Within HSE06, Cd₂Zn₂Se₃Te (space group C2, monoclinic) (biaxially strained by -0.5% in the (001) plane) is found to have an electron band mass of 0.11 m0.
TiCuB (space group R3m, rhombohedral) was studied in r²SCAN, where its density of electronic states g(E) within roughly 0.2 eV on either side of the Fermi level equals 0.501 states/eV per atom and its ΔE (vs. P-3m1 phase) equals 6.73 meV atom⁻¹.
Within PBEsol, Sc₆ZrTi (space group Pmm2, orthorhombic) is found to have a magnetization M of 0.16 Bohr magnetons per atom.
MoCu₃ (space group P6₃/mmc, hexagonal) was studied in mBEEF, where its density of electronic states g(E) within roughly 0.2 eV on either side of the Fermi level equals 0.739 states/eV per atom.
Within r²SCAN, Al₂PAs (space group R3m, rhombohedral) (under biaxial strain of -2.4% in the (10-10) plane, other dimensions fixed) is found to have a total energy per atom referenced to zero strain of 16.99 meV atom⁻¹ and an average in-plane normal stress (+ tensile, − compressive) of -5.442 GPa.
Within HSE06, CsRbAgBi (space group P2₁/m, monoclinic) is found to have an electron band mass of 0.18 m0.
Within r²SCAN, Cs2TeAt6 (space group I4/mmm) is found to have a volume of 49.9 Å3/atom.
Experiment gives Ge2N2O (Cmc21) a volume of 13.68 Å³/atom (diffraction). Ge₂N₂O (space group Imm2, orthorhombic) was studied in PBEsol, where its volume equals 13.8 Å3/atom.
Within PET-OMat-S (machine-learned potential), B₂PAs (space group Cm, monoclinic) is found to have a volume of 12.9 Å3/atom.
Within MS-PBEl, ReCoGe (space group P-62m, hexagonal) (in the MnCoGe lattice) is found to have a magnetization M of 0.27 Bohr magnetons per atom.
Hf₅ZrC₂P₂ (space group Amm2, orthorhombic) (biaxially strained by -1.5% in the (100) plane) was studied in PET-OMat-S (machine-learned potential), where its volume equals 15.8 Å3/atom.
Within r2SCAN+rVV10, Mo₃VSe₃Te₅ (space group P3m1, trigonal) is found to have a magnetization M of 0.08 Bohr magnetons per atom.
In the lab, YSe (Fm-3m) shows a volume of 23.19 Å³/atom (diffraction). rock salt YSe was studied in PBEsol, where its volume equals 23.0 Å3/atom.
Within MACE-MPA-0 (machine-learned potential), BeAs2 (space group C2/c) (-0.8% biaxial strain in the (001) plane) is found to have a volume of 19.3 Å3/atom.
Within TM, YNiAg (space group Pmma) is found to have a density of electronic states g(E) within roughly 0.2 eV on either side of the Fermi level of 0.726 states/eV per atom.
Within r²SCAN, BaBiF₆ (space group R-3m, rhombohedral) (P = 8 GPa) is found to have a volume of 14.6 Å3/atom.
La4Al3 (space group R-3) was studied in r2SCAN+SOC, where its density of electronic states g(E) within roughly 0.4 eV on either side of the Fermi level equals 0.915 states/eV per atom.
Within PBEsol, Si₃W₂C₂N₃ (space group R3m, rhombohedral) (P = 16 GPa) is found to have a volume of 8.5 Å3/atom.
MgZnSi₂O₆ (space group P3m1, trigonal) was studied in HSE06, where its calculated minimum direct band gap equals 2.885 eV and its median energy of optical transitions equals 12.38 eV.
ScCuSSe (space group C2/m, monoclinic) was studied in r²SCAN, where its calculated minimum direct band gap equals 1.117 eV.
CH₃F (space group P2₁/c, monoclinic) was studied in LDA (remark: doubtful), where its m_h* (harmonic average over directions) equals 2.720 m0.
Ag2SbGaTe4 (space group Aem2) was studied in r²SCAN, where its E_form equals -0.11 eV/atom.
Within HSE06+D3(BJ), C12H12Cl4CuN2 (space group P-1) is found to have a maximum spin magnetic moment on a single atom of 0.624 μB.
Mg₆TiO₈ (space group Fm-3m, cubic) was studied in PBEsol, where its m_h* (harmonic average over directions) equals 1.971 m0.